Computed values

1. K3NaBr4 [Cmmm]: HSE theoretical Eg 5.53 eV
2. FePtAl2 [P4/mmm, #123]: r²SCAN theoretical Eg 0.00 eV
3. Tl2CuS6 [C2/c, #15]: r2SCAN+rVV10 theoretical Eg 0.00 eV
4. Y3CmS6 [P21/m]: HSE theoretical Eg 1.96 eV
5. Mg3In4 [Cmmm, #65]: r²SCAN theoretical Eg 0.00 eV
6. K8As2Se [Immm, #71]: HSE theoretical Eg 1.08 eV
7. BaRhSbO6 [P312, #149]: HSE theoretical Eg 1.70 eV
8. Rb3VTe2Se2 [Fmm2, #42]: HSE theoretical Eg 1.70 eV
9. alpha-Sr2VO4: HSE theoretical Eg 2.41 eV [measured: Sr2VO4 (I4/mmm): band gap = 0.2 eV (film, optical conductivity)]
10. La2O2(O2) [Amm2, #38]: HSE theoretical Eg 4.15 eV
11. Ca2Ta2O7 [Cmcm, #63]: HSE theoretical Eg 4.43 eV
12. BaNi2AsP [I4mm, #107]: r²SCAN theoretical Eg 0.00 eV